C5H12N8O8 (I-4): theory against experiment

Volume. Calculations give 8.3 Å³/atom with r²SCAN+rVV10. In the lab it is 8.94 Å³/atom (293 K, diffraction).